DFT results

beta-BiFeO3 (Pnma, No. 62)
functional: PBEsol+DMFT
remark: not the ground state
largest lasting moment of a d shell in the paramagnet: 4.697 μB
largest instantaneous moment of a d shell: 4.725 μB

PbClI (C2/m, No. 12)
functional: DFT-HSE06
computed band gap: 3.22 eV

C4H12Si (Pnma, No. 62), external pressure of 4 GPa
functional: r2SCAN+D3(BJ)
mean electron effective mass: 0.60 electron masses

Ta4ZnGaC2 (P-6m2, No. 187)
functional: mBEEF
density of states within about 0.2 eV of the Fermi level: 0.344 states/eV per atom

Ba2BiTaO6 (C2/m), +1.5% uniaxial strain along [001]
functional: DFT (LDA)
computed smallest direct gap: 2.327 eV
measured: Ba2BiTaO6 (R-3): band gap = 3.2 eV (film, 40 nm, optical absorption)

IrAl5 (P4/mmm, No. 123)
functional: DFT-r2SCAN
bulk modulus: 120 GPa

Sr2Pd4ZnGe3 (P-4m2)
functional: DFT-PBEsol
computed band gap: 0.00 eV

Hf2Ga3Si (Fddd, No. 70)
functional: SevenNet-0 (machine-learned potential)
remark: without LO-TO splitting
highest zone-center phonon frequency: 216 cm⁻¹

Ag2P2S7 (C2/m, No. 12)
functional: MACE-MPA-0 (machine-learned potential)
shear modulus (Hill average): 11.56 GPa
Young's modulus (Hill average): 30.56 GPa
Poisson's ratio (Hill average): 0.322
longitudinal speed of sound in a polycrystal: 3.719 km/s
transverse speed of sound in a polycrystal: 1.908 km/s
elastic Debye temperature: 221.0 K

BaMg2Au2 (I4/mmm, No. 139), +1.5% [001] uniaxial strain
functional: SCAN
volume: 24.8 Å³ per atom

Hf7Mo (P4/mmm)
functional: DFT-PBEsol
elastic constant C33: 134.2 GPa
elastic constant C44: 51.57 GPa
Poisson's ratio (Hill average): 0.341
longitudinal speed of sound in a polycrystal: 3.535 km/s
transverse speed of sound in a polycrystal: 1.738 km/s
elastic Debye temperature: 211.6 K

Sr2CaBr6 (C2/m, No. 12)
functional: PET-OMat-S+D3(BJ) (machine-learned potential)
shear modulus (Hill average): 9.04 GPa
Young's modulus (Hill average): 23.50 GPa
Poisson's ratio (Hill average): 0.300